Formula; Space group; System; Theory; Atomic volume [A^3/atom]; expt.
WSiO4; #109; -; HSE06 hybrid DFT; 9; -
CsBrF2; #166; -; PET-MAD-S 1.6 (machine-learned potential); 24; -
WN; Pm-3m; -; OFR2; 12; WN (P-6m2): volume 10.23 Å³/atom (diffraction)
SrRuTeO6; #149; uniaxially strained by -2.4% along [0001]; DFT (PBEsol); 14; -